Q: What does GFN1-xTB (tight binding) give for GaAl$_4$BP$_6$ (space group P3m1)?
A: The V/N is 20 Å3/atom.

Q: What does HSE06 give for wolframite-type NiMoO$_4$?
A: The V/N is 11 Å3/atom.

Q: What does r2SCAN give for BaAl$_2$Zr$_2$O$_8$ (space group P$\bar{3}$)?
A: The V/N is 18 Å3/atom.

Q: What does rSCAN give for V2Si (space group I4/mmm)?
A: The V/N is 13 Å3/atom.

Task: estimate the SCAN result for Ca2Ta2O7 (space group Fd-3m).
Answer: V/N 13 Å3/atom
When Ca2Ta2O7 (Fd-3m) is measured, the volume is 12.67 Å³/atom (diffraction).

Task: estimate the r2SCAN result for Na$_2$IrF$_6$ (space group P$\bar{3}$1m) (10 GPa) (remark: doubtful: the run may have ended in a false, metastable or unconverged electronic or spin state).
Answer: V/N 11 Å3/atom

Task: estimate the r2SCAN+D3(BJ)-ATM result for Sc$_3$Ru$_2$Ga (space group P4/mmm) ((001) in-plane biaxial strain of -1%).
Answer: V/N 17 Å3/atom

Task: estimate the r2SCAN result for HfTaGe (space group P4/nmm).
Answer: V/N 18 Å3/atom

Q: What does PBEsol give for V$_2$Fe$_2$Co$_3$ (space group R3m)?
A: The V/N is 11 Å3/atom.

Q: What does PBEsol give for 4H-Ag (uniaxially strained by -2% along [11$\bar{2}$0])?
A: The V/N is 17 Å3/atom.
In the lab, unstrained Ag (P63/mmc) shows a volume of 18.04 Å³/atom (diffraction).

Q: What does PBEsol give for Ti$_4$RuPt (space group P4/mmm)?
A: The V/N is 15 Å3/atom.

Task: estimate the BLYP result for MgIn$_2$GeN$_4$ (space group I$\bar{4}$2m).
Answer: V/N 15 Å3/atom